When TaCrN2 (P-6m2) is calculated with MS2, the net magnetic moment μ is 0.24 μB per atom.
We ran LDA on sulfur substituting for phosphorus (S_P) in Y2PCl3 (P4/mmm, no. 123) (1/4 substitution) (remark: doubtful: it includes the strain energy of another functional's geometry) and found that its substitution energy E_sub is -2.37 eV.
We ran GGA-PBE on Ga substituting for Cd in CdZn2O3 (P3m1) (1 in 4) and found that its substitution energy E_sub is -1.99 eV.
When RhCoAl2 (P4/mmm, no. 123) is calculated with GGA-PBEsol, the elastic stiffness constant C13 is 135.7 GPa, the elastic stiffness constant C33 is 344.6 GPa, the elastic stiffness constant C44 is 132.7 GPa, the maximum local spin moment is 0.200 μ_B and the VRH Poisson's ratio is 0.260.
When Cu2HgBr4 (I-42m, no. 121) is calculated with r²SCAN, the lattice constant a is 5.650 Å and the c-axis lattice parameter is 12.09 Å.
We ran GGA-PBEsol on Sr2Cu2SiGe (Pmm2) and found that its electronic density of states near the Fermi level (within about 0.4 eV) is 0.552 states/eV per atom.
Experimentally, bulk PtCo (phase not stated) has a band gap of 0 eV (metallic, no gap). When a (11-20) slab of L11 PtCo (5.4 Å thick film) is calculated with GGA-PBEsol, the calculated VBM–CBM gap is 0.00 eV.
When mercury substituting for potassium (Hg_K) in Rb2KAlF6 (Fm-3m, no. 225) (1/4 substitution) is calculated with LDA, the calculated largest gap near E_F is 3.441 eV and the calculated HOMO-LUMO energy gap ΔE_HL is 0.204 eV.
Experimentally, FeB (Pnma) has a volume of 8.23 Å³/atom (300 K, diffraction). When FeB (Pnma, no. 62) is calculated with GGA-PBEsol, the cell volume per atom is 7.7 A^3/atom.
We ran PET-MAD-S 1.6 (machine-learned potential) on the (101) surface of ZnGa2S4 (I-42m) (13.9 Å film) and found that its specific surface energy is 0.63 J/m².
We ran GGA-PBE on neutral titanium on the zirconium site (Ti_Zr) in ZrTiC2 (R-3m, no. 166) (pure-element reservoirs, 28-atom supercell) and found that its E_f is 0.20 eV.
We ran HSE06 on a (010) slab of ZnTiO3 (Pna2_1, no. 33) (10.2 Å thick film) and found that its electron affinity (EA) is 3.49 eV.